We ran r2SCAN on ZrPbO₄ [I4₁/a, No. 88] and found that its density is 8.24 g/cm³, its energy above competing phases is 47 meV/atom and its cohesive energy is 5.62 eV/atom.
We ran r²SCAN+rVV10 on Bi₂Sr₅Te₂Se₆ [P3̄m1, No. 164] and found that its density is 5.60 g/cm³, its energy above competing phases is 12 meV/atom and its cohesive energy is 4.10 eV/atom.
When Al₂Th₃C₂ (0 0 1) [I4/mmm, No. 139] is calculated with r2SCAN, the surface energy is 1.29 J/m².
When La3Zn2Ge2 [Immm] is calculated with r2SCAN, the formation energy is -0.76 eV per atom.
We ran r²SCAN+rVV10 on VLiTe₂ [C2/m, No. 12] and found that its formation energy is -0.78 eV per atom.
When stibnite Sb2S3 [Pnma] is calculated with r²SCAN+rVV10, the lowest optical vibration at Γ is 24 cm⁻¹ and the highest vibration at Γ, with the longitudinal shift is 345 cm⁻¹.
When Sc₃Se₂S₂ [C2/m, No. 12] is calculated with r2SCAN, the calculated band gap is 0.00 eV.
We ran HSE06 on Sc₅YN₆ [C2/m, No. 12] and found that its calculated band gap is 0.95 eV.
When the (110) surface of SrAuIn3 [I4mm] is calculated with r2SCAN, the surface energy is 0.68 J/m².
When the (0 0 1) facet of Sr₃Al₂O₆ (tristrontium aluminate) [I4/mmm, No. 139] is calculated with r²SCAN+rVV10, the ionization energy is 3.70 eV.
We ran r²SCAN+U on NaCuO₂ (sodium cuprate(III)) [Cmcm, No. 63] and found that its volume is 12.9 Å³ per atom. In the lab, NaCuO2 (C2/m) shows a volume of 11.45 Å³/atom (diffraction).
When Cs2Cu3NiF10 [P-1] is calculated with G₀W₀@HSE06, the least direct gap within one spin by G0W0 from HSE06 is 6.35 eV, the splitting of the conduction edge between the spins by G0W0 from HSE06 is 1.70 eV, the band gap by G0W0 from HSE06 is 6.31 eV and the splitting of the valence edge between the spins by G0W0 from HSE06 is 0.03 eV.